{"compound": "CdZnSeTe", "space_group": "P3m1", "system": "(11-20) face, slab thickness = 6.4 Å", "method": "PBEsol", "electron affinity [eV]": 3.75}
{"compound": "Pb2SSe", "space_group": "Pmn21", "system": "(100) face, slab thickness = 4.3 Å", "method": "LDA", "electron affinity [eV]": 3.60}
{"compound": "GaAlN2", "space_group": "P3m1", "system": "(11-20) face, slab thickness = 7.9 Å", "method": "r²SCAN+rVV10", "electron affinity [eV]": 3.53}
{"compound": "Janus SnSSe", "system": "freestanding sheet, thickness 1 layer", "method": "r²SCAN+rVV10", "remark": "doubtful", "electron affinity [eV]": 5.41}
{"compound": "Ga4AlP5", "space_group": "R3m", "system": "(11-20) face, slab thickness = 7.6 Å", "method": "LDA", "electron affinity [eV]": 4.50}
{"compound": "bismuth sulfoiodide", "space_group": "Pnma", "system": "(010) face, slab thickness = 8.3 Å", "lab value": "BiSI (Pnma): electron affinity = 4.3 eV (film, nanostructure, UPS ionisation energy minus optical gap)", "method": "PW91", "electron affinity [eV]": 3.89}
{"compound": "lithium hexafluorotitanate", "space_group": "P42/mnm", "system": "(001) face, slab thickness = 18.1 Å", "method": "HSE06", "electron affinity [eV]": 3.27}
{"compound": "Al2GaNP2", "space_group": "P3m1", "system": "(11-20) face, slab thickness = 3.6 Å", "method": "PBE", "electron affinity [eV]": 3.70}
{"compound": "In4GaP2As3", "space_group": "Imm2", "system": "(100) face, slab thickness = 4.2 Å", "method": "PBE+D3", "electron affinity [eV]": 3.91}
{"compound": "Ba2Te3", "space_group": "I41md", "system": "(110) surface, 9.4 Å film", "method": "WC", "electron affinity [eV]": 3.53}
{"compound": "Ge2SSe", "space_group": "P21/m", "system": "freestanding sheet, thickness 1 layer", "method": "optB88-vdW", "electron affinity [eV]": 3.40}
{"compound": "chalcopyrite copper indium diselenide", "system": "(110) face, slab thickness = 6.1 Å", "lab value": "CuInSe2 (chalcopyrite, I-42d): electron affinity = 4.6 eV (p-type)", "method": "LDA", "electron affinity [eV]": 4.66}